Crystal; Space group; System; measured; Method; Remark; Result
Sr2Mn2O5; Pbam, #55; -; ordered moment = 3.44 μB (for Mn, 20 K, neutron powder diffraction); r2SCAN+rVV10; not the ground state; maximum spin magnetic moment on a single atom 3.333 μB
CuRuBr6; C2/m, #12; sheet, 1 layer; -; r2SCAN+D3(BJ); -; maximum spin magnetic moment on a single atom 1.325 μB
BaTa2O6; C2/m; Mo substituting for Ta, 1 in 12; -; HSE; doubtful: two programs disagree under PBEsol; maximum spin magnetic moment on a single atom 0.503 μB
HCoOCl; P63mc; -; -; GGA-PBEsol; -; maximum spin magnetic moment on a single atom 2.524 μB
LiHAlPO5; P-1; neutral Al vacancy (site 1 of 2), 36-atom cell; -; HSE; doubtful: differences from other cells or methods may come from unequal k-meshes, smearings or other settings; maximum spin magnetic moment on a single atom 0.403 μB
chromium(II) bromide; P42/mnm, #136; -; -; PBEsol+U; -; maximum spin magnetic moment on a single atom 3.745 μB
NiAgF2; R-3m, #166; -; -; HSE; -; maximum spin magnetic moment on a single atom 1.779 μB
NiAg2Cu4; R3m; (11-20) surface, 4.0 Å film; -; r²SCAN; -; maximum spin magnetic moment on a single atom 0.777 μB
WNi2; -; (110) film, about 11 Å thick ({111} on the underlying cubic axes), with Co for the outermost Ni; -; GGA-PBEsol; doubtful; maximum spin magnetic moment on a single atom 0.409 μB
K3DyV2O8; P-3m1, #164; -; -; GGA-PBEsol; not the ground state; maximum spin magnetic moment on a single atom 4.842 μB
Cs2CaMnF6; Fm-3m, #225; -; -; DFT-LDA; -; maximum spin magnetic moment on a single atom 4.862 μB
CaCu3SiGe3O12; R-3, #148; -; -; GAM; -; "maximum spin magnetic moment on a single atom 0.541 μB; E_mix (ref. CaCu3Ge4O12 and CaCu3Si4O12, both Im-3) 5.955 meV/atom"
Zr3VTe8; R-3m, #166; -; -; HSE06+D3(BJ); -; maximum spin magnetic moment on a single atom 1.917 μB
LiNd2O3H; Immm, #71; (010)-oriented surface, 3.6 Å film; -; GGA-PBEsol; -; maximum spin magnetic moment on a single atom 2.850 μB
PrTeCl; P4/nmm, #129; (100)-oriented surface, 6.6 Å film; -; GGA-PBEsol; -; maximum spin magnetic moment on a single atom 2.082 μB
Li4MoO5; P-1; Br substituting for O (site 2 of 5), 1 in 20; -; BEEF-vdW; doubtful: differences from other cells or methods may come from unequal k-meshes, smearings or other settings; maximum spin magnetic moment on a single atom 0.765 μB
nickel oxide; R-3m, #166; -; ordered moment = 2 μB (rhombohedral, for Ni, neutron diffraction); PBEsol+SOC; -; "maximum spin magnetic moment on a single atom 1.261 μB; max. abs. orbital moment on a single atom 0.123 μB"
NdTeCl; P4/nmm, #129; -; -; HSE; -; maximum spin magnetic moment on a single atom 2.864 μB
UScS3; Cmcm, #63; -; -; HSE12; -; maximum spin magnetic moment on a single atom 2.381 μB
La2CoPtO6; P21/c; (010) surface, 5.8 Å film; -; PBEsol+SOC; -; "maximum spin magnetic moment on a single atom 1.872 μB; max. abs. orbital moment on a single atom 0.109 μB"
Y3MnAlS7; P63, #173; -; -; GGA-PBEsol; not the ground state; maximum spin magnetic moment on a single atom 4.113 μB
CrSnO4; I-4m2, #119; (100)-oriented surface, 3.8 Å film; -; HSE; -; maximum spin magnetic moment on a single atom 1.716 μB
Cd3Zn4O7; R3m, #160; neutral cadmium vacancy defect (site 2 of 3), 42-atom cell; -; r2SCAN+rVV10; -; maximum spin magnetic moment on a single atom 0.474 μB
CuRhF6; P-31c, #163; -; -; r2SCAN+D3(BJ); -; maximum spin magnetic moment on a single atom 1.003 μB
monoclinic FeAsO4; P21/c; (010) surface, 12.2 Å film; -; r²SCAN; not the ground state; maximum spin magnetic moment on a single atom 3.965 μB
Sr2IrNiO6; I4/m; -; -; r²SCAN; -; maximum spin magnetic moment on a single atom 1.773 μB
Fe2Co2Ge; -; (0001) film, about 12 Å thick (on the ordered crystal's own axes), with Ni for the outermost Fe; -; HSE; -; maximum spin magnetic moment on a single atom 3.097 μB
Sc3VO6; R-3, #148; -; -; r2SCAN+rVV10; -; maximum spin magnetic moment on a single atom 1.621 μB
MgMnBi2S4Cl2; C2/m, #12; (010)-oriented surface, 5.7 Å film; -; r²SCAN; not the ground state; maximum spin magnetic moment on a single atom 4.465 μB
lacunar spinel V4GaSe8; F-43m, #216; (001)-oriented surface, 15.1 Å film; -; HSE; -; maximum spin magnetic moment on a single atom 2.039 μB
Cs2MnBr6; -; (111) film, about 12 Å thick (on the ordered crystal's own axes); -; GGA-PBEsol; -; maximum spin magnetic moment on a single atom 2.954 μB
Cs3PoSe; P-6, #174; polonium-site arsenic (site 2 of 2), 1 in 6; -; r²SCAN; doubtful; maximum spin magnetic moment on a single atom 0.777 μB